Benchmark for KHF2 (I4/mcm)

Volume: lab: 13.68 Å³/atom (diffraction) | calculated: PET-OMat-S+D3(BJ) (machine-learned potential) 13.64 Å³/atom; LDA 12.13 Å³/atom; PBE+D3 13.85 Å³/atom; PBE 14.23 Å³/atom; RPBE 15.77 Å³/atom; SevenNet-0 (machine-learned potential) 14.16 Å³/atom; PET-OMAD-S (machine-learned potential) 13.35 Å³/atom
Lattice constant a: lab: 5.67 Å (tetragonal); 5.681 Å (tetragonal); 5.668 Å (X-ray diffraction); 5.68 Å (F5_2 type) | calculated: LDA 5.462 Å
Formation energy: lab: -920 kJ/mol, or -2.38 eV/atom (formation enthalpy, 298 K); -221.72 kcal/mol, or -2.4037 eV/atom (formation enthalpy, α, 298 K); -927.7 kJ/mol, or -2.404 eV/atom (formation enthalpy, 298.15 K) | calculated: RPBE -2.241 eV/atom; LDA -2.528 eV/atom; PBE+D3 -2.494 eV/atom; SevenNet-0 (machine-learned potential) -2.292 eV/atom
Highest zone-center phonon (calculated without LO-TO splitting): lab: 1450 cm⁻¹ (infrared absorption between 90 and 293 K) | calculated: LDA 1751 cm⁻¹
Density: lab: 2.37 g/cm³ | calculated: LDA 2.672 g/cm³
Lattice constant c: lab: 6.81 Å (tetragonal); 6.801 Å (X-ray diffraction) | calculated: LDA 6.507 Å